First-principles data

Crystal & Space group & Case & experiment & Theory & Calculated energy gap [eV] \\
\hline
Ge5Si2C3 & #160 & +1.2% shear strain between [0001] and [11-20] & - & GFN1-xTB (tight binding) & 0.00 \\
anatase-type SnO2 & - & - & SnO2 (P42/mnm): band gap = 3.5 eV (n-type electrode) & vdW-DF-C09 & 1.26 \\
VHfS2Se2 & - & sheet, +0.5% biaxial strain in its plane & - & DFT-LDA & 0.00 \\
TiWO5 & #31 & +6.75% shear strain between [010] and [001] & - & r2SCAN meta-GGA & 1.13 \\
Ti4TeS3 & #187 & - & - & PW91 & 0.00 \\
Ni7AuIn4 & P-6m2 & at 8 GPa & - & PW91 & 0.00 \\
Li2PdO2 & #71 & -1.5% uniaxial strain along [010] & - & PBE0@PBE & 3.85 \\
GaAlN2 & #31 & +3% biaxial strain in the (100) plane, other dimensions held & - & GLLB-SC & 3.89 \\
hexagonal CdS & - & - & band gap = 2.4 eV (greenockite) & r2SCAN meta-GGA & 1.63 \\
tetragonal SrTiO3 & #140 & -1% biaxial strain in the (001) plane & unstrained SrTiO3 (perovskite, I4/mcm): band gap = 3.26 eV (single crystal, 3 K, optical absorption) & PBE0 & 4.14 \\
antiperovskite Ca3SbN & - & - & - & HSE06@PBE & 1.33 \\
CdZnS2 & P3m1 & -1% uniaxial strain along [0001] & - & DFT (PBE) & 1.49 \\
MgHgS2 & P-4m2 & on the lattice of CdHgS2 & - & HSE06 hybrid DFT & 2.01 \\
In2Ga3AlP6 & #8 & +3% uniaxial strain along [010] & - & PBE0@PBE & 2.44 \\
Si7C3 & Imm2 & at 8 GPa & - & DFT-LDA & 0.00 \\
Ge3Si3N8 & Pm & +1.5% shear strain between [100] and [010] & - & DFT-LDA & 3.25 \\
HfO2 & #137 & -1.6% biaxial strain in the (001) plane & unstrained HfO2 (phase not stated): band gap = 5.78 eV & PBE0@PBE & 7.17 \\
CaCd2AsBi & #156 & on the lattice of CaMg2AsBi & - & DFT-LDA & 0.00 \\
hexagonal CsMgCl3 & #194 & -0.75% uniaxial strain along [0001] & unstrained CsMgCl3 (P63/mmc): band gap = 8.5 eV & DFT (PBE) & 5.13 \\
MnAg3 & Pmm2 & - & - & DFT (PBE) & 0.00 \\
Ga2Al4PAs5 & #156 & +2.4% shear strain between [0001] and [1-100] & - & PBE+D3(BJ) & 1.05 \\
LiScF4 & #166 & +1.5% shear strain between [0001] and [1-100] & - & GW (G0W0@PBE) & 10.33 \\
InGaAlP3 & #156 & - & - & HSE06 hybrid DFT & 2.04 \\
LiRuIn2 & Fm-3m & +1.5% biaxial strain in the (110) plane & - & r2SCAN meta-GGA & 0.00 \\